Calculated properties

Within r2SCAN, Li3Mn6As5 [Imm2] is found to have a volume of 19.4 Å³/atom. Au2TlKI4 [I422] was studied in r²SCAN+rVV10, where its energy of formation equals -0.58 eV/atom. Zn2VMoO6 [R3] was studied in r2SCAN, where its largest atomic moment equals 1.43 μB, its magnetisation equals 0.34 T, its size of the spin polarisation at Fermi level equals 100 % and its lead of parallel spins over the best other order equals 21 meV per magnetic atom. CaB2C2 [I4/mcm] was studied in r2SCAN, where its density equals 2.70 g/cm³, its energy above competing phases equals -71 meV/atom and its cohesive energy equals 6.37 eV/atom. CsCl-type CsH [Pm-3m] was studied in HSE06, where its calculated band gap equals 3.62 eV. As measured, CsH (Fm-3m) has a band gap of 4.4 eV (at zero pressure). Sc2RbF7 [Cmmm] was studied in r²SCAN+rVV10, where its density equals 3.63 g/cm³, its energy above competing phases equals -12 meV/atom and its cohesive energy equals 5.65 eV/atom. Fe2LiO3 [P2] was studied in r²SCAN+U+rVV10, where its energy of formation equals -1.73 eV/atom. K2AgC2N2 [P-1] was studied in HSE06, where its calculated band gap equals 3.09 eV. Mn2MgSeF4 [P-4m2] was studied in r²SCAN+U, where its largest atomic moment equals 4.14 μB, its magnetisation equals 0.00 T and its lead of parallel spins over the best other order equals -47 meV per magnetic atom. SiF4 [I-42m] was studied in rev-vdW-DF2, where its volume equals 14.9 Å³/atom. As measured, SiF4 (I-43m) has a volume of 15.83 Å³/atom (diffraction). Pt2Mg5Gd [Immm] was studied in r2SCAN, where its volume equals 21.0 Å³/atom. KBiHfS4 [Pmma] (anion: S) was studied in r²SCAN+rVV10, where its energy of hydrolysis to H2S equals -0.83 eV per H₂O.